Simulation summary

cubic TiF2 [Fm-3m] / DFT-PBEsol / energy of formation -2.7 eV per atom
tetragonal Fe2Pt3Ni3 [P4mm], -1.5% biaxial strain in the (001) plane / DFT-PBEsol / calculated band gap 0.0 eV
hexagonal diamond (C), +2% biaxial strain in the (0001) plane, other dimensions held / SCC-DFTB (tight binding) / mean electron mass 0.52 electron masses [measured: unstrained C (diamond, Fd-3m): electron mass = 0.386 m_e (single crystal, conductivity, time-resolved cyclotron resonance)]
MoSSe, atomically thin sheet, +2% biaxial strain in its plane / vdW-DF-cx / hole mass (harmonic mean over directions) 2.349 m_e / energy relative to the unstrained cell 11.50 meV/atom / mean in-plane stress, positive in tension 2.939 N/m
γ-Ni / AM05 / net moment 0.6 μB per atom [measured: saturation moment per atom = 0.6 μB (bulk)]
trigonal IrRh2 [P-3m1], -2.4% biaxial strain in the (0001) plane / DFT-PBE / volume 14 Å³ per atom
trigonal HgZn3S4 [P3m1], -0.75% biaxial strain in the (0001) plane / PET-OMat-S (machine-learned potential) / volume 22 Å³ per atom
cubic Co2Si [Fm-3m] / DFT-PBE / net moment 0.2 μB per atom
monoclinic VPtTe4 [P2/m], -1.2% biaxial strain in the (001) plane / DFT-PBE / density of states within about 0.2 eV of the Fermi level 0.514 states/eV per atom / spin polarisation near the Fermi level 40.77 % / largest spin moment on one atom 2.042 μB
wurtzite BP / PBE0@PBE / calculated smallest direct gap 4.275 eV [measured: BP (F-43m): smallest direct gap = 4.25 eV (film, photo- and electroreflectance)]
Nb2SiC [P4/mmm], -2% biaxial strain in the (001) plane / DFT-PBE / lattice constant a 3.352 Å / lattice constant c 4.883 Å / density 6.838 g/cm³ / mean distance to the nearest neighbour 2.370 Å / shortest distance from Nb to its first shell of neighbours 2.370 Å / longest distance from Nb to its first shell of neighbours 2.442 Å
cubic Rb2TlFeF6 [Fm-3m] / PBE+U / energy of formation -2.7 eV per atom
P, atomically thin sheet / HSEsol / electron affinity 4.0 eV
tetragonal TaGeSi [I4mm], -0.75% biaxial strain in the (001) plane / PET-OMAD-S (machine-learned potential) / energy relative to the unstrained cell 1.563 meV/atom / mean in-plane stress, positive in tension -2.279 GPa
tetragonal TlCu4Se3 [P4/mmm], -3% uniaxial strain along [001] / DFT (LDA) / calculated band gap 0.0 eV
tetragonal Sn2SSe [P4/mmm] / DFT-HSE06 (remark: doubtful: the step to a band edge, which was taken from another method's bands, may not hold here) / calculated band gap 0.0 eV
rock-salt ScS [Fm-3m], +1% biaxial strain in the (001) plane / MACE-MPA-0 (machine-learned potential) / volume 18 Å³ per atom [measured: unstrained ScS (Fm-3m): volume = 17.23 Å³/atom (diffraction)]
In4Te2SeS [Cm], -0.75% biaxial strain in the (100) plane / HSE06@PBE / calculated smallest direct gap 1.039 eV
trigonal SnReS3Se [P3m1], +2.4% uniaxial strain along [0001], other dimensions held / PBE+D3(BJ) / density of states within about 0.2 eV of the Fermi level 0.502 states/eV per atom / energy relative to the unstrained cell 1.255 meV/atom / uniaxial stress, positive in tension 0.980 GPa
AuAg2NiIn [R3m] / DFT-PBEsol / volume 16 Å³ per atom
monoclinic LuYSi2O7 [C2/c] / DFT-PBEsol / volume 13 Å³ per atom
tetragonal LuTb4Co2As [I4/mcm] / DFT-PBE / energy of formation -0.5 eV per atom
tetragonal GaP [I-4m2] / PET-MAD-S 1.6 (machine-learned potential) / energy relative to the zinc blende structure 586.1 meV/atom
cubic spinel ZnAl2S4 / SevenNet-0 (machine-learned potential) / shear modulus (Hill average) 38.59 GPa / Young's modulus (Hill average) 100.4 GPa / elastic constant C11 116.1 GPa / elastic constant C12 68.05 GPa / elastic constant C44 53.02 GPa
cinnabar (HgS) [P3221], -3% biaxial strain in the (0001) plane / PET-OMat-S+D3(BJ) (machine-learned potential) / lowest optical phonon at the zone centre (negative if imaginary) 36.80 cm⁻¹
VZrN2Cl [F222] / DFT-r2SCAN / largest spin moment on one atom 1.427 μB
MoReS4, sheet, +1.5% biaxial strain in its plane / DFT-PBEsol / density of states within about 0.2 eV of the Fermi level 0.543 states/eV per atom / energy relative to the unstrained cell 4.601 meV/atom / mean in-plane stress, positive in tension 1.493 N/m
CuAu-I ordered InGaAs2 [P-4m2] / DFT-PBE / volume 27 Å³ per atom
cubic La3Tl [Pm-3m], +2.4% biaxial strain in the (001) plane, other dimensions held / DFT-r2SCAN / mean distance to the nearest neighbour 3.628 Å / shortest distance from Tl to its first shell of neighbours 3.628 Å / longest distance from Tl to its first shell of neighbours 3.670 Å
rhombohedral Hg2SeTe [R3m], +2% biaxial strain in the (10-10) plane / DFT (LDA) / energy relative to the unstrained cell 4.835 meV/atom / mean in-plane stress, positive in tension 1.288 GPa
α-quartz SiO2 [P3221], -1.2% biaxial strain in the (10-10) plane / HSE06@PBE / calculated smallest direct gap 7.761 eV [measured: unstrained SiO2 (P42/mnm): optical gap = 8.75 eV (single crystal, 290 K, optical absorption threshold)]
trigonal V2WMoTe8 [P3m1], +1% biaxial strain in the (0001) plane, other dimensions held / DFT-PBE / calculated band gap 0.0 eV